{"compound": "CdMg4O5", "space_group": "I-4m2, no. 119", "method": "HSEsol", "computed widest DOS gap near the Fermi level EF [eV]": 3.265, "computed gap between the highest occupied and lowest unoccupied levels [eV]": 3.265}
{"compound": "InGa3TeSe3", "space_group": "P3m1", "method": "HSE06@PBE", "computed widest DOS gap near the Fermi level EF [eV]": 0.828, "computed gap between the highest occupied and lowest unoccupied levels [eV]": 0.828}
{"compound": "M-YTaO4", "system": "Mg-on-Y substitution, 1/4 substitution", "method": "r2SCAN+rVV10", "computed widest DOS gap near the Fermi level EF [eV]": 4.495, "computed gap between the highest occupied and lowest unoccupied levels [eV]": 0.000, "experiment": "undoped YTaO4 (C2/c): optical gap 5.0 eV (single crystal, absorption edge from Tauc plots of polarized transmittance)"}
{"compound": "γ-Ge3N4", "space_group": "Fd-3m, no. 227", "system": "O-on-N substitution, 1/16 substitution", "method": "TPSS", "computed widest DOS gap near the Fermi level EF [eV]": 1.728, "computed gap between the highest occupied and lowest unoccupied levels [eV]": 0.000}
{"compound": "alpha-quartz SiO2", "space_group": "P3221, no. 154", "method": "PBE+D3", "computed widest DOS gap near the Fermi level EF [eV]": 5.849, "computed gap between the highest occupied and lowest unoccupied levels [eV]": 5.849, "experiment": "band gap 8.6 eV (XPS valence edge plus core-level electron energy loss onset)"}
{"compound": "Ruddlesden–Popper Sr3Ti2O7", "space_group": "I4/mmm, no. 139", "system": "La-on-Sr substitution (12-fold site), 1/12 substitution", "method": "HSE", "computed widest DOS gap near the Fermi level EF [eV]": 3.448, "computed gap between the highest occupied and lowest unoccupied levels [eV]": 0.000, "experiment": "undoped Sr3Ti2O7 (I4/mmm): band gap 3.14 eV (powder, UV-visible diffuse reflectance)"}
{"compound": "AgInAsCl", "space_group": "P3m1", "system": "Zn substituting for In, 11.1% Zn", "method": "r²SCAN", "computed widest DOS gap near the Fermi level EF [eV]": 0.741, "computed gap between the highest occupied and lowest unoccupied levels [eV]": 0.000}
{"compound": "HfZrTiGeO8", "space_group": "I-4, no. 82", "method": "GGA-PBEsol", "computed widest DOS gap near the Fermi level EF [eV]": 3.164, "computed gap between the highest occupied and lowest unoccupied levels [eV]": 3.164}